DFT results

We ran GGA-PBEsol on a (010) slab of Co3RbO6 (around 13 Å in thickness, indices relative to the ordered structure's axes, outermost Co exchanged for Rh) and found that its electron work function is 4.71 eV. We ran HSE06 on Ti2La4N4Te3S (Amm2) and found that its ΔH_f is -1.78 eV/atom. We ran rev-vdW-DF2 on CuAu(110) (Pm-3m) (10.8 Å thin film) (remark: doubtful: it includes the strain energy of another functional's geometry) and found that its surface energy per unit area is 1.32 J/m^2. We ran PBE0 on K3CsH4S2Se2 (P1) and found that its computed band gap is 4.60 eV. We ran r²SCAN on Ag substituting for Cu in CuNO3 (R-3c) (1 in 8) and found that its optical absorption threshold at 10 per micron is 1.007 eV, its reflectance R at λ = 589 nm is 42.62 %, its refractive index at a wavelength of 589 nm is 1.604, its optical extinction coefficient at a wavelength of 589 nm is 2.098, its refractive index at a wavelength of 193 nm is 1.545 and its optical extinction coefficient at a wavelength of 193 nm is 0.818. When CuAuO2 (P63/mmc) is calculated with r2SCAN+D4, the net spin moment is 0.42 μB per atom. When CuAl3As2Se2 (P-4m2) is calculated with M06-HF, the computed largest energy gap near the Fermi level is 6.722 eV and the computed E_LUMO − E_HOMO is 6.722 eV. We ran HSE06 on a neutral Pd-on-Cu antisite in Sr2PdCuAs2 (P-6m2) (24-atom cell, from the pure elements) (remark: doubtful: it includes the strain energy of another functional's geometry) and found that its E_form is -0.32 eV. When RuRh2Pt (I4/mmm) is calculated with r²SCAN, the density of states within about 0.4 eV of the Fermi energy is 1.141 states/eV per atom. We ran HSE06 on the (11-20) surface of Ti3TaIn2C2 (P3m1) (7.8 Å film) and found that its electron work function is 3.44 eV. When a P atom occupying an As lattice site in Co2CuAs2O8 (P-1) (on 1 of 8 sublattice sites) is calculated with HSE06 (remark: doubtful: it includes the strain energy of another functional's geometry), the substitution energy E_sub is -3.86 eV. When a (11-20) slab of Gadox (Gd2O2S) (7.6 Å thin film) is calculated with HSE06, the EA is 1.57 eV. When Cr2WMoN4 (P-6m2) is calculated with HSE06 (remark: doubtful: it includes the strain energy of another functional's geometry), the ΔH_f is -0.18 eV/atom. We ran GGA-PBEsol on neutral interstitial H in In2CdGeO6 (R3) (40-atom simulation cell, with respect to the elemental phases) and found that its E_form is 0.39 eV. When AuLaSi (P63mc) is calculated with HISS, the density of states within about 0.4 eV of the Fermi energy is 0.332 states/eV per atom. When neutral Ga on the As site (site 5 of 6) in Al4GaInAs6 (Pm) (cell size N_atoms = 24) is calculated with r²SCAN, the mean radial shift ⟨Δr⟩ of the defect's first neighbours (negative if inward) is 0.050 Å and the maximum host-atom displacement is 0.073 Å. We ran r²SCAN on Sb substituting for Mg in antifluorite Mg2Ge (Fm-3m) (1 in 32) and found that its lattice parameter a is 6.393 Å, its avg. dopant–NN distance (4 neighbors) is 2.883 Å and its relative variation of the volume per atom is 1.224 %. When a (10-10) slab of MnSc6As2 (thickness ≈ 12 Å, indices referred to the ordered cell) is calculated with HSE06, the computed band gap is 0.00 eV. When VInSe2(11-20) (P-6m2) (8.2 Å thin film) is calculated with GGA-PBEsol, the electron work function is 4.53 eV. We ran HISS on CuAg8(0001) (R-3) (20.8 Å thin film) and found that its density of states within about 0.2 eV of the Fermi energy is 0.228 states/eV per atom. We ran r²SCAN on Ni4Au3In2 (C2/m) and found that its bulk modulus B_0 is 159 GPa. We ran PET-OMAD-S (machine-learned potential) on Pd8Pt(001) (I4/mmm) (3.9 Å thin film) and found that its surface energy per unit area is 1.81 J/m^2. When NbLaO4 (Cmc21) is calculated with r²SCAN, the volume is 13.7 Å3/atom. Measurements on NbLaO4 (C2/c) find a volume of 13.85 Å³/atom (diffraction). We ran r²SCAN on the neutral O vacancy (next to 1 Ir) in IrK2O4 (C2/m) (28-atom simulation cell, with respect to the elemental phases) (remark: doubtful) and found that its E_form is 1.65 eV. When clinopyroxene CoSrGe2O6 is calculated with r²SCAN, the conduction-band effective mass is 0.49 m_0. When Ru7Ti3Ta2 (P3m1) is calculated with r²SCAN, the calculated density is 10.93 g/cm^3, the avg. NN distance r_NN is 2.610 Å, the lattice parameter a is 5.166 Å, the c is 7.976 Å, the mean Ti–neighbor distance (6 nearest neighbors) is 2.769 Å and the mean Ta–neighbor distance (6 nearest neighbors) is 2.916 Å. We ran PET-MAD-S 1.6+D3(BJ) (machine-learned potential) on barite-type KBF4 and found that its ΔH_f is -3.30 eV/atom. Experiment gives it a formation enthalpy of -1882 kJ/mol (298 K). We ran GGA-PBEsol on a neutral Se vacancy in Ti3PtSe6 (R-3) (30-atom cell, from the pure elements) and found that its E_form is 2.47 eV. We ran r2SCAN+D3(BJ)-ATM on MgB2S4 (I4/m) and found that its orientationally averaged effective hole mass (harmonic average) is 0.664 m_0. We ran rev-vdW-DF2 on BiCuAuIn(11-20) (P3m1) (6.5 Å thin film) (remark: doubtful: it includes the strain energy of another functional's geometry) and found that its surface energy per unit area is 0.79 J/m^2. When ordered CoSi0.25Ge0.75 (Cm) is calculated with PET-OMat-S (machine-learned potential), the G_VRH is 81.38 GPa, the aggregate Young's modulus Y (VRH) is 208.3 GPa, the Γ-point frequency of the computational cell's topmost phonon branch is 355.0 1/cm, the mixing energy relative to CoGe and CoSi in the C2/m structure is 20.85 meV atom⁻¹, the Poisson's ratio (Voigt–Reuss–Hill average) is 0.280 and the longitudinal sound speed in the polycrystalline material is 5.875 km/s. We ran r²SCAN on a Bi atom occupying a Ge lattice site in wurtz-stannite CdAg2GeS4 (on 1 of 4 sublattice sites) and found that its cell spin magnetic moment is 1 Bohr magnetons and its largest on-site spin moment is 0.172 Bohr magnetons.